According to DFT-HSE06, LiSbF₆ in R-3, no. 148 has a calculated minimum vertical gap between the valence and conduction bands of 7.80 eV.

At the HSE06+D3 level, FrSbO₃ in P-31c, no. 163 shows a calculated minimum vertical gap between the valence and conduction bands of 4.53 eV, a crystallographic density Dx of 6.36 g/cc and a ΔE vs. competing phases of -7 meV per atom.

According to DFT-HSE06, BaGeCl4 in C2/c has a calculated minimum vertical gap between the valence and conduction bands of 4.39 eV.

At the DFT-HSE06 level, β-LiErO₂ (remark: 4f levels left out) shows a calculated minimum vertical gap between the valence and conduction bands of 5.87 eV.

At the DFT-HSE06 level, AgIn5S8 in F-43m shows a calculated minimum vertical gap between the valence and conduction bands of 1.01 eV.

At the DFT-HSE06 level, RbGaH2 in Pnma shows a calculated minimum vertical gap between the valence and conduction bands of 1.92 eV.

According to DFT-HSE06, beta-GaS has a calculated minimum vertical gap between the valence and conduction bands of 2.61 eV. As measured, it has a smallest direct gap of 3.1 eV (hexagonal layered).

According to DFT-r2SCAN, RbAl(SO₄)₂ in P-3m1, no. 164 has a calculated minimum vertical gap between the valence and conduction bands of 6.49 eV.

At the DFT-HSE06 level, CsAu in Fm-3m, no. 225 shows a calculated minimum vertical gap between the valence and conduction bands of 2.50 eV and a calculated energy gap including spin-orbit interaction of 2.46 eV. Measurements on CsAu (Pm-3m) find an optical gap of 2.6 eV (optical absorption).

At the DFT-HSE06 level, Ca₃Cu₂P₂S in R-3m, no. 166 shows a calculated minimum vertical gap between the valence and conduction bands of 1.84 eV.

According to DFT-HSE06, NaY₂GaSe₄ in C2/m, no. 12 has a calculated minimum vertical gap between the valence and conduction bands of 2.02 eV.

At the DFT-HSE06 level, CsLiH2 in Cmce shows a calculated minimum vertical gap between the valence and conduction bands of 4.36 eV.

At the DFT-HSE06 level, Cs₃GaSe₃ in P2₁/c, no. 14 shows a calculated minimum vertical gap between the valence and conduction bands of 3.34 eV.

At the r2SCAN+rVV10 level, Be₂Al₃As₃I₄ in P-42₁m, no. 113 shows a calculated minimum vertical gap between the valence and conduction bands of 1.99 eV.

At the DFT-HSE06 level, Rb4PtBi2 in C2/m shows a calculated minimum vertical gap between the valence and conduction bands of 0.22 eV.

According to DFT-HSE06, Li₂ThN₂ in P-3m1, no. 164 has a calculated minimum vertical gap between the valence and conduction bands of 3.46 eV.

According to DFT-HSE06, ZnGa2I4 in P21 has a calculated minimum vertical gap between the valence and conduction bands of 2.80 eV.

According to DFT-HSE06, Ba₂Ca₂Bi₂O in I4/mmm, no. 139 has a calculated minimum vertical gap between the valence and conduction bands of 0.86 eV.

At the DFT-HSE06 level, ZrP₂S₇ in Fddd, no. 70 shows a calculated minimum vertical gap between the valence and conduction bands of 2.53 eV.

According to r2SCAN+rVV10, LiSbTeO₆ in P312, no. 149 has a calculated minimum vertical gap between the valence and conduction bands of 3.42 eV.

According to DFT-HSE06, NaAs₄O₆I in P6/mmm, no. 191 has a calculated minimum vertical gap between the valence and conduction bands of 4.09 eV.

At the DFT-HSE06 level, PaO(PO₄) in C2/c, no. 15 shows a calculated minimum vertical gap between the valence and conduction bands of 5.02 eV.

At the HSE06+D3 level, Pb₂(BF₄)F₃ in Cm, no. 8 shows a calculated minimum vertical gap between the valence and conduction bands of 6.78 eV, a crystallographic density Dx of 6.04 g/cc and a ΔE vs. competing phases of 11 meV per atom.

According to DFT-HSE06, Ca5S3Cl4 in C2/m has a calculated minimum vertical gap between the valence and conduction bands of 4.51 eV.